DFT results

Q: What does r2SCAN with the coupling to phonons give for tetragonal V5WSi2 (P-4m2, tetragonal)?
A: The r2SCAN Sommerfeld coefficient is 46.17 mJ/(mol K²).

Q: What does r2SCAN meta-GGA give for monoclinic Na2SnS3 (C2/m, monoclinic)?
A: The ΔH_f is -1.03 eV atom⁻¹.

Task: estimate the DFT (PBEsol) result for the (021) surface of Ti2NbN4 (Cmmm).
Answer: work function φ 5.37 eV

Q: What does a learned potential, harmonic, on a structure that the potential relaxed and DFT didn't give for rhombohedral LuScSbAs (R3m, rhombohedral)?
A: The lowest zone-center optical phonon frequency (MLIP, imaginary shown as negative) is 117 1/cm, the ω_max(Γ) (MLIP, no LO-TO splitting) is 248 1/cm, the MLIP-predicted frequency of the softest cell-doubling mode (negative for an unstable mode) is 61 1/cm, the imaginary soft-mode frequency from an ML potential (most negative value, 0 if none) is 0 1/cm, the MLIP maximum phonon frequency is 259 1/cm and the mean phonon frequency ⟨ω⟩ (MLIP) is 147 1/cm.

Task: estimate the r2SCAN meta-GGA result for rhombohedral ScIrS3 (R-3, rhombohedral).
Answer: density 5.96 g/cm3, formation energy ΔE_cp relative to the most competing phases 105 meV/atom and cohesive energy 5.25 eV atom⁻¹

Task: estimate the r2SCAN+rVV10 result for Na5InSe4 (Pbca).
Answer: ΔH_f -1.15 eV atom⁻¹

Task: estimate the r2SCAN meta-GGA result for monoclinic CsCuPTeSe2 (P2_1/c, monoclinic).
Answer: rigidity modulus 5 GPa and Young's modulus of elasticity 14 GPa

Q: What does r2SCAN meta-GGA give for Lu2GaSi (Amm2)?
A: The ΔH_f is -0.79 eV atom⁻¹.

Q: What does r2SCAN meta-GGA give for orthorhombic Nb2O3N (Imm2, orthorhombic)?
A: The average volume per atom is 12.7 A^3/atom.

Q: What does r2SCAN meta-GGA give for Mg2Cu3Al8Ge2 (I4/mmm)?
A: The ΔH_f is -0.17 eV atom⁻¹.

Q: What does r2SCAN+U give for BiMnAuO5 (Pbam) (temperature: 300)?
A: The 4-phonon to total scattering rate ratio τ_4ph⁻¹/τ_tot⁻¹ for heat-carrying modes (phonon BTE, r2SCAN+U, 300 K) is 7.4 % and the r2SCAN+U BTE phonon MFP at 50% thermal conductivity accumulation at 300 K is 20.6 nm.

Task: estimate the r2SCAN meta-GGA result for hexagonal Pa2PbC (P6_3/mmc, hexagonal).
Answer: B_0 96 GPa

Task: estimate the r2SCAN+rVV10 result for monoclinic Cs2InAsTe (C2/m, monoclinic).
Answer: magnetization M 0.00 μB/atom

Q: What does r2SCAN meta-GGA give for rhombohedral Li3Sc2Al15 (R-3m, rhombohedral)?
A: The computed band gap E_g is 0.00 eV.

Task: estimate the r2SCAN meta-GGA result for Nb2AlC MAX phase (P63/mmc).
Answer: density 6.41 g/cm3, formation energy ΔE_cp relative to the most competing phases 1 meV/atom, cohesive energy 6.61 eV atom⁻¹ and electronic density of states at the Fermi level N(E_F) 0.39 per eV per atom
Experimentally, Nb2AlC (P63/mmc) has a density of 6.44 g/cm³ (ceramic).

Task: estimate the DD-r2SCANH result for rhombohedral Sc2(CN2)3 (R-3c, rhombohedral).
Answer: smallest vertical gap relative to the band gap E_g, both from DD-r2SCANH 0.04 eV

Q: What does r2SCAN meta-GGA give for the (10-10) surface of LuTa7O19 (P-6c2)?
A: The γ_surf is 1.21 J/m².

Q: What does r2SCAN meta-GGA give for Bi3Ir8Sb5Se5S3 (R3)?
A: The ΔH_f is -0.46 eV atom⁻¹.

Task: estimate the r2SCAN meta-GGA result for Fe3Al4Ti9N16 (P3m1) (wavelength: 555, thickness: 200).
Answer: minimum principal-axis plasma energy ħω_p,min 0.01 eV, E_p,mid/E_p,max of the three principal plasma energies 0.85, reflectivity at 555 nm 25 %, LSPR quality factor −ε′/ε″ (λ = 555 nm) 0.00, CIE L* 58 and colour coordinate a* 8

Q: What does r2SCAN+U give for rhombohedral YBi3Mn4O14 (R32, rhombohedral)?
A: The average volume per atom is 11.8 A^3/atom.

Q: What does r2SCAN meta-GGA give for PtTe (R3m) (no spin)?
A: The average volume per atom is 22.9 A^3/atom.
In experiments on PtTe (P63/mmc), the volume is 19.93 Å³/atom (diffraction).

Q: What does r2SCAN meta-GGA give for monoclinic Y3O4F (Cc, monoclinic)?
A: The ΔH_f is -3.84 eV atom⁻¹.

Task: estimate the r2SCAN+U result for monoclinic CaCo6O12 (C2/c, monoclinic).
Answer: magnetization M 0.00 μB/atom

Q: What does r2SCAN+U give for trigonal MgV2O3 (P-3m1, trigonal)?
A: The magnetization M is 0.00 μB/atom.

Task: estimate the RPBE result for tetragonal Be2TeSe (I-42d, tetragonal) (compare: mixture).
Answer: GGA-RPBE atomic volume 20.47 A^3/atom and ΔE_f (RPBE) -0.522 eV atom⁻¹

Q: What does r2SCAN+rVV10 give for a (114)-oriented tetragonal Cs2InSe2I surface (I-4m2, tetragonal)?
A: The γ_surf is 0.29 J/m².

Q: What does r2SCAN meta-GGA give for orthorhombic Li2Ba3Fe4As6 (Fmmm, orthorhombic)?
A: The rigidity modulus is 29 GPa and the Young's modulus of elasticity is 73 GPa.

Q: What does a learned potential, harmonic, on a structure that the potential relaxed and DFT didn't give for hexagonal Hf2Zr3Ir3 (P6_3/mcm, hexagonal)?
A: The lowest zone-center optical phonon frequency (MLIP, imaginary shown as negative) is 36 1/cm, the ω_max(Γ) (MLIP, no LO-TO splitting) is 220 1/cm, the MLIP-predicted frequency of the softest cell-doubling mode (negative for an unstable mode) is 34 1/cm, the imaginary soft-mode frequency from an ML potential (most negative value, 0 if none) is 0 1/cm, the MLIP maximum phonon frequency is 221 1/cm and the mean phonon frequency ⟨ω⟩ (MLIP) is 125 1/cm.

Q: What does r2SCAN meta-GGA give for Hf2TiWAl3 (P6mm)?
A: The B_0 is 146 GPa.

Q: What does DFT (PBEsol) give for monoclinic CuAsP (P2_1/c, monoclinic)?
A: The average volume per atom is 17.4 A^3/atom.

Task: estimate the HSE06 with spin-orbit coupling where it matters, over all directions result for trigonal HgGa2Si6S2 (P-3m1, trigonal).
Answer: electron effective mass m* 0.33 m_0

Task: estimate the r2SCAN+rVV10 result for orthorhombic Rb2BaSnTe4 (P2_12_12_1, orthorhombic).
Answer: average volume per atom 41.0 A^3/atom